DFT results

PET-OMAD-S (machine-learned potential) gives alpha-quartz silicon(IV) oxide an elastic constant C44 of 52.54 GPa, a Poisson's ratio (Hill average) of 0.072, a longitudinal speed of sound in a polycrystal of 5.798 km/s, a transverse speed of sound in a polycrystal of 3.936 km/s and an elastic Debye temperature of 545.1 K. Measurements on it find a C44 of 57.94 GPa (α-quartz, single crystal, 298 K), a Poisson's ratio of 0.08 (quartz, isotropic mean value for mineral), a longitudinal speed of sound of 6.05 km/s (quartz), a transverse speed of sound of 4.09 km/s (295 K, Voigt-Reuss-Hill average of measured elastic constants) and a Debye temperature of 558 K (α-quartz, low-temperature limit).